{"compound": "hexagonal CdZn5", "space_group": "P-62m, #189", "method": "r²SCAN", "density of states within about 0.2 eV of the Fermi energy [states/eV per atom]": 0.301}
{"compound": "monoclinic BeMgHgSe3", "space_group": "Cm, #8", "method": "B3LYP", "theoretical band gap [eV]": 2.49}
{"compound": "cubic YbCu2", "space_group": "Fd-3m, #227", "method": "r²SCAN", "atomic volume [Å³/atom]": 15.9, "experiment": "YbCu2 (Imma): volume 18.22 Å³/atom (diffraction)"}
{"compound": "triclinic SnSi3Sb4S4", "space_group": "P1, #1", "method": "PET-OMat-S+D3(BJ) (machine-learned potential)", "ΔEf [eV/atom]": -0.23}
{"compound": "Ni6In", "space_group": "R-3", "method": "HSEsol", "theoretical band gap [eV]": 0.00}
{"compound": "monoclinic Hf4Co2NiPt", "space_group": "Pm, #6", "method": "r²SCAN", "lattice parameter a [Å]": 5.188, "unit cell dimension b [Å]": 4.118, "cell length c [Å]": 6.480, "density [g/cm^3]": 13.74, "mean nearest-neighbour distance [Å]": 2.634, "lattice angle β of the conventional cell [deg]": 108.7}
{"compound": "rhombohedral Ti5Al2C3", "space_group": "R-3m, #166", "system": "under uniaxial strain of +2% in the [11-20] direction", "method": "HSE", "theoretical band gap [eV]": 0.00}
{"compound": "rhombohedral Nb3CrN4", "space_group": "R-3m, #166", "method": "GGA-PBEsol", "density [g/cm^3]": 8.047, "mean nearest-neighbour distance [Å]": 2.136, "lattice parameter a [Å]": 3.061, "cell length c [Å]": 29.51, "mean distance between the niobium site and the 6 closest atoms [Å]": 2.182}
{"compound": "Zr2SOH2Br2", "space_group": "Pm", "system": "+2.4% shear strain between [100] and [010]", "method": "HSE06+D3", "theoretical band gap [eV]": 3.31}
{"compound": "rhombohedral As2Te3", "system": "uniaxial [0001] strain of +2.4%, laterally clamped", "method": "SCAN+rVV10", "theoretical minimum direct band gap [eV]": 0.317, "experiment": "unstrained As2Te3 (C2/m): band gap 1.0 eV (298 K)"}
{"compound": "monoclinic C20H12N4S4", "space_group": "C2/c, #15", "method": "PBEsol+D3(BJ)", "remark": "doubtful: it includes the strain energy of another functional's geometry", "ΔEf [eV/atom]": 0.03}
{"compound": "trigonal IrCu2Al3", "space_group": "P-3m1, #164", "method": "r²SCAN", "density [g/cm^3]": 8.429, "mean nearest-neighbour distance [Å]": 2.562, "lattice parameter a [Å]": 4.200, "cell length c [Å]": 5.162, "mean distance between the iridium site and the 8 closest atoms [Å]": 2.580}
{"compound": "monoclinic InB5P3As3", "space_group": "Cm, #8", "system": "[100]–[010] shear strain: +4.5%", "method": "GGA-PBEsol", "density of states within about 0.4 eV of the Fermi energy [states/eV per atom]": 0.122, "elastic strain energy [meV atom⁻¹]": 7.399, "shear component of the stress tensor [GPa]": 3.627}
{"compound": "alpha-CF4", "space_group": "C2/c", "system": "at 1 GPa", "method": "DD-PBE0", "theoretical band gap [eV]": 17.22}
{"compound": "Cd2Zn3Ga3", "space_group": "R32", "system": "+2% biaxial strain in the (0001) plane", "method": "r²SCAN", "remark": "doubtful", "density of states within about 0.2 eV of the Fermi energy [states/eV per atom]": 0.332}
{"compound": "trigonal Cr4ZrSe8", "space_group": "P-3m1, #164", "method": "SevenNet-l3i5 (machine-learned potential)", "atomic volume [Å³/atom]": 21.2}
{"compound": "orthorhombic Ga2HfO5", "space_group": "Cmcm, #63", "method": "r²SCAN", "atomic volume [Å³/atom]": 12.0}
{"compound": "cubic Mo4CoRh", "space_group": "F-43m, #216", "system": "in the Cr4CoRh lattice", "method": "GGA-PBEsol", "density of states within about 0.2 eV of the Fermi energy [states/eV per atom]": 0.655, "G_VRH [GPa]": 178.6, "E_VRH [GPa]": 490.8, "elastic stiffness constant C11 [GPa]": 880.8, "elastic stiffness constant C12 [GPa]": 536.9, "elastic stiffness constant C44 [GPa]": 183.1}
{"compound": "cubic Ba2PbTiO6", "space_group": "Fm-3m, #225", "method": "HSE", "theoretical minimum direct band gap [eV]": 2.993}
{"compound": "KTlZn2P2", "space_group": "P-3m1", "method": "PET-OMat-S (machine-learned potential)", "incompressibility [GPa]": 37}
{"compound": "rhombohedral In4AlPSb4", "space_group": "R3m, #160", "method": "PET-OMat-S (machine-learned potential)", "ΔEf [eV/atom]": -0.09}
{"compound": "monoclinic BaHfSb2O8", "space_group": "C2/m, #12", "system": "in the BaHfAs2O8 lattice", "method": "HSE", "mean nearest-neighbour distance [Å]": 1.942, "mean distance between the antimony site and the 4 closest atoms [Å]": 1.863}
{"compound": "orthorhombic InAl3PAs3", "space_group": "Pmm2, #25", "system": "under uniaxial strain of -0.8% in the [001] direction", "method": "r²SCAN", "atomic volume [Å³/atom]": 23.4}
{"compound": "In2BiS", "space_group": "P4/mmm", "method": "PET-OMat-S (machine-learned potential)", "atomic volume [Å³/atom]": 27.7}
{"compound": "Ta5CN4", "space_group": "R-3m", "system": "at 6 GPa", "method": "SOGGA11", "theoretical band gap [eV]": 0.00}
{"compound": "trigonal Mg6Ni2Ag", "space_group": "P-3m1, #164", "system": "in the Mg6Ir2Ag lattice", "method": "GGA-PBEsol", "incompressibility [GPa]": 66}
{"compound": "triclinic C4H20Al4Cl2P2O6", "space_group": "P-1, #2", "method": "HSE06+D3", "theoretical minimum direct band gap [eV]": 3.184}
{"compound": "Pb2Mg2SSe3", "space_group": "P4mm", "method": "WC", "theoretical band gap [eV]": 0.97}
{"compound": "Mg2Cu3SbO6", "space_group": "R-3c", "system": "-0.8% biaxial strain in the (10-10) plane", "method": "r²SCAN", "relative change in the (10-10) interplanar spacing [%]": 0.603}
{"compound": "MnP-type MoAs", "space_group": "Pnma", "system": "-2% biaxial strain in the (001) plane", "method": "CHGNet 0.3.0 (machine-learned potential)", "elastic strain energy [meV atom⁻¹]": 4.373, "average of the two in-plane principal stresses (tension taken as positive) [GPa]": -2.310}
{"compound": "orthorhombic Ag2ZnGeS2Se2", "space_group": "Fmm2, #42", "method": "GGA-PBEsol", "incompressibility [GPa]": 64}
{"compound": "orthorhombic HfZrO4", "space_group": "Cmmm, #65", "method": "GGA-PBEsol", "Debye temperature ΘD from the average sound velocity [K]": 528.6}